First-principles data

Crystal & Space group & Case & Method & Remark & Result & experimental value \\
\hline
NbV$_{2}$B$_{6}$ & P6/mmm & - & DFT-r2SCAN & - & a-axis length 5.248 angstrom; c lattice constant 3.136 angstrom; calculated density 5.765 g/cc; average distance from each atom to its closest neighbor 1.917 angstrom & - \\
InGaSSe & Cm & -1.5% equibiaxial strain in (001) & r2SCAN+D3(BJ) & - & distance from gallium to the furthest atom in its first coordination sphere 2.602 angstrom; strain component in the direction normal to (001) 3.793 % & - \\
Ca2Ni3As & R-3m & on the lattice of Ca2Rh3As & DFT-HSE06 & - & D(E) averaged from about 0.2 eV below to about 0.2 eV above E$_{F}$ 0.582 states/eV per atom & - \\
Pt$_{8}$NiPd & P4/m & -1.6% equibiaxial strain in (001) & DFT-r2SCAN & doubtful: the cells may be in different spin or electronic states, so their differences needn't come from the stated change & D(E) averaged from about 0.2 eV below to about 0.2 eV above E$_{F}$ 1.222 states/eV per atom; spin polarisation of the electronic states near the Fermi level -8.34 %; largest local spin magnetic moment μ$_{spin}$ 1.093 Bohr magnetons; elastic strain energy 4.430 meV/atom; mean in-plane stress σ$_{∥}$ (positive = tensile) -4.335 GPa & - \\
BaLaNi$_{2}$Sb$_{2}$ & P$\bar{3}$m1 & - & AM05 & - & atomic volume 24.9 Å^3/atom & - \\
W$_{2}$Nb$_{2}$Si$_{7}$Ge & I4mm & - & MS-PBEl & - & theoretical bandgap energy 0.00 eV & - \\
PtMn & P4/mmm & +0.75% biaxial strain in the (110) plane & SCAN & - & D(E) averaged from about 0.4 eV below to about 0.4 eV above E$_{F}$ 0.347 states/eV per atom; largest local spin magnetic moment μ$_{spin}$ 4.032 Bohr magnetons & unstrained PtMn (P4/mmm): ordered moment 4.3 μB (powder, for Mn, 295 K, neutron diffraction) \\
Sn$_{2}$Ge$_{3}$S$_{2}$Se$_{3}$ & R3m & at a pressure of 2 GPa & DFT-HSE06 & - & atomic volume 22.9 Å^3/atom & - \\
Ta$_{3}$C$_{2}$ & P$\bar{3}$m1 & - & rev-vdW-DF2 & - & D(E) averaged from about 0.2 eV below to about 0.2 eV above E$_{F}$ 0.556 states/eV per atom & - \\
Rb$_{2}$SnH$_{6}$ & P$\bar{3}$m1 & fixed K$_{2}$SnH$_{6}$ cell & DFT-PBEsol & without LO-TO splitting & maximum zone-center phonon frequency (no LO-TO splitting) 1587 cm-1 & - \\
FrAgO$_{2}$ & Cmcm & - & PBEsol+U & - & CBM effective mass 1.70 m_e & - \\
Hf$_{3}$TiCN$_{3}$ & Pm$\bar{3}$m & - & MACE-MPA-0 (machine-learned potential) & - & atomic volume 11.3 Å^3/atom & - \\
Sc$_{2}$NiAs & Amm2 & -1% equibiaxial strain in (001) & PBEsol+DMFT & - & largest long-lived d-shell local moment in the paramagnetic state 0.049 Bohr magnetons; largest instantaneous d-shell moment m$_{inst}$ 1.018 Bohr magnetons; quasiparticle mass enhancement factor m*/m$_{b}$ 1.069 & - \\
BiSbIn$_{2}$O$_{6}$ & Pmn2$_{1}$ & [001] axis strained uniaxially by +1% & DFT-r2SCAN & - & static dielectric constant κ 28.7 & - \\
ScRbO$_{2}$ & R$\bar{3}$m & - & DFT-PBEsol & - & atomic volume 14.4 Å^3/atom & ScRbO2 (P63/mmc): volume 14.63 Å³/atom (diffraction) \\
MoTi$_{3}$Si$_{4}$ & Pmm2 & - & DFT-PBEsol & - & lowest zone-centre optic mode frequency (negative when imaginary) 123.3 cm-1 & - \\